Experiment gives LiCoO2 (R-3m) a volume of 8.06 Å³/atom (diffraction). At the DFT-HSE06 level, lithiated spinel LCO shows a volume of 7.8 Å³ per atom.

According to r2SCAN+rVV10, O'3-sodium nickelate has an energy above competing phases of -37 meV/atom.

According to DFT-r2SCAN, monoclinic Fe$_{2}$Mn$_{2}$Se$_{5}$ (C2) has a magnetic moment of 0.00 μB per atom.

At the DFT-PBE level, rhombohedral MnCaLi$_{2}$F$_{6}$ (R3) shows a volume of 13.0 Å³ per atom.